First-principles data

ordered GaTe0.5Se0.5 (space group P-6m2, #187), biaxial ε_∥ = -1%, (0001) plane; PET-OMat-S+D3(BJ) (machine-learned potential); average volume per atom: 26.8 A^3/atom
lithium gallium bromide LiGaBr4 (space group Cmmm, #65); SevenNet-0+D3(BJ) (machine-learned potential); average volume per atom: 25.6 A^3/atom
Ni (space group Im-3m, #229); DFT (LDA); average volume per atom: 10.2 A^3/atom; vs measured: Ni (Fm-3m): volume 10.94 Å³/atom (diffraction)
Ce3Ga intermetallic (space group Pm-3m, #221); DFT-PBEsol; average volume per atom: 23.2 A^3/atom
A15 Ta3Au; DFT-PBEsol; average volume per atom: 17.4 A^3/atom; vs measured: volume 17.78 Å³/atom (diffraction)
tantalum iridium silicide TaIrSi2 (space group Pmn21, #31); DFT-PBE; average volume per atom: 14.5 A^3/atom
layered LiNiO2 (space group R-3m), +1.6% biaxial strain in the (0001) plane; PET-OMat-S (machine-learned potential); average volume per atom: 8.9 A^3/atom
Sb2RuFeO6 (space group R3); DFT-PBEsol; average volume per atom: 12.2 A^3/atom